With RPBE, we obtain for B1 AlP a bulk elastic modulus of 99 GPa. When AlP (F-43m) is measured, the bulk modulus is 95 GPa.
With PBEsol, we obtain for TaTe4 [P4/mcc] a bulk elastic modulus of 40 GPa.
With rev-vdW-DF2, we obtain for B4 ZnO a bulk elastic modulus of 137 GPa. As measured, ZnO (P63mc) has a bulk modulus of 144 GPa (wurtzite (B4), ultrasonic pulse technique).
Calculations on Co9Pt2Pd [P4/mmm] with EAM (force field) yield a bulk elastic modulus of 188 GPa.
Calculations on chalcopyrite MgGeAs2 with PBEsol yield a bulk elastic modulus of 57 GPa.
With SevenNet-l3i5 (machine-learned potential), we obtain for Al2AsSb [R3m] a bulk elastic modulus of 56 GPa.
With PET-MAD-S 1.6 (machine-learned potential), we obtain for LiPb [P4/mmm] a bulk elastic modulus of 36 GPa.
Calculations on Sc4Al3Ru [Im-3m] with PET-OMat-S (machine-learned potential) yield a bulk elastic modulus of 93 GPa.
With PET-OMat-S (machine-learned potential), we obtain for In4TiAlAs5P [Cm] a bulk elastic modulus of 54 GPa.
Calculations on CsSrBr3 [Pm-3m] (same cell size and shape as CsCaBr3) with CHGNet 0.3.0 (machine-learned potential) yield a bulk elastic modulus of 32 GPa.
With r2SCAN+rVV10, we obtain for HfSiC2 [P-4m2] a bulk elastic modulus of 181 GPa.
With PBE, we obtain for Ru [Fm-3m] a bulk elastic modulus of 308 GPa. Measurements on Ru (hcp, P63/mmc) find a bulk modulus of 348 GPa (powder, 300 K, diamond-anvil cell x-ray diffraction).
With PBE, we obtain for Na2Te [P63/mmc] a bulk elastic modulus of 20 GPa.
Calculations on Cd2ZnTe3 [P3m1] with PET-OMAD-S (machine-learned potential) yield a bulk elastic modulus of 43 GPa.
Calculations on KBiO3 [Pm-3m] (same cell size and shape as KNbO3) with PBE yield a bulk elastic modulus of 197 GPa.
With EAM (force field), we obtain for fcc Pt a bulk elastic modulus of 281 GPa. Experiment gives it a bulk modulus of 277 GPa (fcc).
With PBE, we obtain for Rb2PtCl4 [P4/mmm] a bulk elastic modulus of 11 GPa.
Calculations on GaAlAsSb [P3m1] with SevenNet-l3i5 (machine-learned potential) yield a bulk elastic modulus of 54 GPa.
Calculations on Ba2TiMnO6 [Fm-3m] with SevenNet-l3i5 (machine-learned potential) (remark: not the ground state) yield a bulk elastic modulus of 147 GPa.
With MACE-MPA-0 (machine-learned potential), we obtain for Mn2FeZnC [P4/mmm] a bulk elastic modulus of 159 GPa.
With PBEsol, we obtain for GaAlN2 [P3m1] a bulk elastic modulus of 195 GPa.
Calculations on wurtzite AlAs [P63mc] with PBEsol yield a bulk elastic modulus of 72 GPa. Measurements on AlAs (zincblende, F-43m) find a bulk modulus of 77 GPa.
With PBE+D3(BJ), we obtain for VSnS4 [P-3m1] a bulk elastic modulus of 41 GPa.
Calculations on Sn2Ge3Si3 [P3m1] with MACE-MPA-0 (machine-learned potential) yield a bulk elastic modulus of 62 GPa.
Calculations on ZrZn3 [Pm-3m] with PBE yield a bulk elastic modulus of 96 GPa.
Calculations on InSe [Pnnm] with PBEsol yield a bulk elastic modulus of 33 GPa. In the lab, InSe (γ, R3m) shows a bulk modulus of 24 GPa (single crystal, single-crystal XRD).
Calculations on SnSiO4 [Pmma] with rigid-ion Morse (force field) yield a bulk elastic modulus of 97 GPa.
Calculations on TiGeO4 [Cmmm] (same cell size and shape as SnGeO4) with PBE yield a bulk elastic modulus of 133 GPa.
Calculations on AlRu [Pm-3m] (same cell size and shape as HfRu) with revPBE yield a bulk elastic modulus of 57 GPa.
Calculations on LaAs [F-43m] with PBE yield a bulk elastic modulus of 42 GPa. In the lab, LaAs (Fm-3m) shows a bulk modulus of 92 GPa.
Calculations on W2Mo2Ge3Si5 [Pm] with MACE-MPA-0 (machine-learned potential) yield a bulk elastic modulus of 226 GPa.
With MACE-MPA-0 (machine-learned potential), we obtain for FePt6Si [P4/mmm] a bulk elastic modulus of 243 GPa.